Calculated properties

Compound & Space group & System & Method & Remark & Result & expt. \\
\hline
ordered Mg$_{0.5}$Zn$_{0.5}$O & R$\bar{3}$m, no. 166 & (0001)-plane biaxial strain: -4.5% & GGA-PBEsol & - & volume 8.9 Å³ per atom & - \\
14H-SiC & - & uniaxial strain ∥ [11$\bar{2}$0]: -0.8% & GGA-PBEsol & - & volume 10.3 Å³ per atom & unstrained SiC (P3m1): volume 10.35 Å³/atom (diffraction) \\
ordered PbZr$_{0.5}$Ti$_{0.5}$O$_3$ & Pmm2, no. 25 & (001)-plane biaxial strain: +1% & GGA-PBEsol & doubtful & electron effective mass 1.03 electron masses & - \\
TiSiO$_4$ & I$\bar{4}$, no. 82 & - & rigid-ion Morse (force field) & - & bulk modulus 109 GPa & - \\
Se & P3121 & +0.5% uniaxial strain along [0001] & HSE06@PBE & - & calculated band gap 0.96 eV & unstrained Se (hexagonal, P3121): band gap 1.74 eV (300 K, direct) \\
ScInGa$_2$O$_6$ & R3, no. 146 & R3 ordering, 100% unlike pairs & GGA-PBEsol & - & volume 10.8 Å³ per atom & - \\
PdTe2 & P-3m1 & +2% biaxial strain in the (0001) plane & DFT-LDA & - & density of states within about 0.2 eV of the Fermi level 0.508 states/eV per atom & - \\
W$_2$MoSi$_6$ & C222, no. 21 & at 8 GPa & GGA-PBEsol & - & lattice constant a 4.525 Å; lattice constant b 7.844 Å; lattice constant c 6.529 Å; density 9.060 g/cm³; mean distance to the nearest neighbour 2.529 Å; shortest distance from Mo to its first shell of neighbours 2.538 Å & - \\